{"formula": "caesium silver antimony bromide double perovskite", "sg": "Fm-3m", "xc": "DFT (PBE)", "reciprocal of the direction-averaged inverse hole effective mass [m₀]": 0.382}
{"formula": "HfSnS4", "sg": "C2/m", "xc": "PBE+D3(BJ)", "cell volume per atom [Å³/atom]": 22.3}
{"formula": "Cs2RbMn3F9", "sg": "P63/mmc", "xc": "PBE+U", "formation energy [eV per atom]": -3.01}
{"formula": "purple gold (AuAl2)", "xc": "DFT (PBEsol)", "remark": "without LO-TO splitting", "highest phonon wavenumber at q = 0 (without LO–TO splitting) [1/cm]": 264}
{"formula": "BaVS3 (barium vanadium trisulfide)", "sg": "P63/mmc", "xc": "HSE03", "largest local spin magnetic moment μ_spin [Bohr magnetons]": 1.276}
{"formula": "GeSSe", "sg": "P1", "xc": "PET-OMat-S+D3(BJ) (machine-learned potential)", "Voigt–Reuss–Hill shear modulus [GPa]": 16.51, "isotropic Young's modulus in the Voigt–Reuss–Hill (VRH) scheme [GPa]": 39.69, "maximum phonon frequency at Γ (simulation cell) [1/cm]": 377.0, "energy per atom referenced to the I212121 atomic arrangement [meV atom⁻¹]": 1.956}
{"formula": "CdCl2-type cobaltous chloride", "case": "-1.6% [11-20] uniaxial strain", "xc": "vdW-DF-C09", "lowest Γ-point phonon frequency excluding acoustic modes (imaginary reported as negative) [1/cm]": 166.4}
{"formula": "tetragonal tungstia", "sg": "P4/nmm", "case": "(001)-plane biaxial strain: +1.5%, cell clamped out of plane", "xc": "HSE06@PBE", "calculated minimum direct energy gap [eV]": 2.160, "lab value": "unstrained WO3 (P21/c): smallest direct gap = 3.5 eV (direct optical gap, photoelectrochemical)"}
{"formula": "BiSbS3", "case": "free-standing 2D crystal", "xc": "PBEsol+D3(BJ)", "reciprocal of the direction-averaged inverse hole effective mass [m₀]": 1.049}
{"formula": "ordered In0.5Al0.5N", "sg": "Cm", "case": "(100) in-plane biaxial strain of -1.2%", "xc": "r2SCAN meta-GGA", "cell volume per atom [Å³/atom]": 12.6}
{"formula": "Na3Li3CdBr8", "sg": "C2/m", "case": "+1.5% biaxial strain in the (100) plane", "xc": "DFT (PBEsol)", "a [Å]": 11.41, "lattice parameter b [Å]": 11.57, "c [Å]": 8.094, "theoretical density [g/cm³]": 3.705, "average nearest-neighbor distance [Å]": 2.810, "minimum first-shell coordination distance d_min of Li [Å]": 2.770}
{"formula": "galena (PbS)", "sg": "Fm-3m", "case": "+1% biaxial strain in the (001) plane", "xc": "GW (G0W0 from PBE)", "calculated minimum direct energy gap [eV]": 0.875, "lab value": "unstrained PbS (rocksalt, Fm-3m): smallest direct gap = 0.41 eV (300 K)"}
{"formula": "CuIn2", "sg": "Cmmm", "xc": "PW91", "DOS near EF (about ±0.2 eV) [states/eV per atom]": 0.349}
{"formula": "GeSi3O8", "sg": "P-4", "xc": "DFT (PBEsol)", "remark": "doubtful", "reciprocal of the direction-averaged inverse hole effective mass [m₀]": 5.545}
{"formula": "Pb2SeTe", "sg": "P3m1", "case": "on the lattice of Hg2SeTe", "xc": "MACE-MPA-0 (machine-learned potential)", "lowest Γ-point phonon frequency excluding acoustic modes (imaginary reported as negative) [1/cm]": 27.59}
{"formula": "luzonite-type In0.75Ga0.25As", "sg": "P-43m", "xc": "DFT-LDA", "remark": "doubtful; without LO-TO splitting", "highest phonon wavenumber at q = 0 (without LO–TO splitting) [1/cm]": 230}
{"formula": "ordered Sb2S1.5Te1.5", "sg": "C2/m", "case": "(100) in-plane biaxial strain of -0.75%", "xc": "PBE+D3(BJ)", "longest Sb–X distance (X = first-shell neighbor) [Å]": 3.057, "strain perpendicular to the (100) plane [%]": 0.718}
{"formula": "CuAu-I ordered In0.5Ga0.5As", "case": "uniaxial strain ∥ [110]: +3%, transverse dimensions constant", "xc": "AM05", "remark": "without LO-TO splitting", "highest phonon wavenumber at q = 0 (without LO–TO splitting) [1/cm]": 228}
{"formula": "ZnO (zinc monoxide)", "case": "(0001) in-plane biaxial strain of -1.5%", "xc": "WC", "lowest Γ-point phonon frequency excluding acoustic modes (imaginary reported as negative) [1/cm]": 95.38}
{"formula": "LuYTa2O8", "sg": "C2", "xc": "DFT (PBE)", "theoretical density [g/cm³]": 8.440, "average nearest-neighbor distance [Å]": 1.969, "a [Å]": 7.004, "c [Å]": 5.079, "conventional unit cell angle β [°]": 130.8}
{"formula": "Ru3PtPdNi", "sg": "Pmm2", "xc": "r2SCAN meta-GGA", "DOS near EF (about ±0.2 eV) [states/eV per atom]": 1.412}
{"formula": "10H-carborundum", "sg": "P3m1", "case": "+1.2% [1-100] uniaxial strain", "xc": "HSE06@PBE", "calculated energy band gap [eV]": 2.86, "lab value": "unstrained SiC (phase not stated): band gap = 3.26 eV"}
{"formula": "alpha-cristobalite silicon(IV) oxide", "xc": "DFT (PBEsol)", "E − E(I4/mmm) [meV atom⁻¹]": -9.24}
{"formula": "fluorite-type cobalt disilicide", "case": "pressurized to 10 GPa", "xc": "LAK", "calculated energy band gap [eV]": 0.00}
{"formula": "TiZr2O6", "sg": "Immm", "case": "pressurized to 5 GPa", "xc": "PET-OMat-S+D3(BJ) (machine-learned potential)", "cell volume per atom [Å³/atom]": 10.2}
{"formula": "Tl4AgScH8", "sg": "Cmmm", "xc": "PET-MAD-S 1.6 (machine-learned potential)", "lowest Γ-point phonon frequency excluding acoustic modes (imaginary reported as negative) [1/cm]": -492.0}
{"formula": "GaVC2", "sg": "P3m1", "xc": "r2SCAN meta-GGA", "remark": "doubtful: it relaxed to a cell whose proportions differ from the given one's by over 8%", "DOS near EF (about ±0.2 eV) [states/eV per atom]": 0.211}
{"formula": "B20 iron monosilicide", "case": "-4.5% [111] uniaxial strain", "xc": "DFT (PBEsol)", "remark": "without LO-TO splitting", "highest phonon wavenumber at q = 0 (without LO–TO splitting) [1/cm]": 523, "lab value": "unstrained FeSi (cubic B20, P213): highest zone-centre phonon = 454 cm⁻¹ (single crystal, 4 K, far-infrared reflectivity)"}
{"formula": "MgGeN2 (magnesium germanium nitride)", "sg": "R3m", "xc": "DFT (PBEsol)", "C33 [GPa]": 304.7, "C44 [GPa]": 52.25, "Poisson's ratio (Hill)": 0.285, "vL (polycrystal) [km s⁻¹]": 7.330, "shear sound speed (polycrystalline) [km s⁻¹]": 4.021, "Debye temperature ΘD from the average sound velocity [K]": 583.5}
{"formula": "Ru2Ni", "sg": "P-3m1", "xc": "DFT-LDA", "formation energy [eV per atom]": 0.15}
{"formula": "Ga6N2As3Sb", "sg": "P3m1", "xc": "LAK", "cell volume per atom [Å³/atom]": 20.7}
{"formula": "WCoCu", "sg": "P3112", "xc": "MACE-MPA-0 (machine-learned potential)", "formation energy [eV per atom]": 0.23}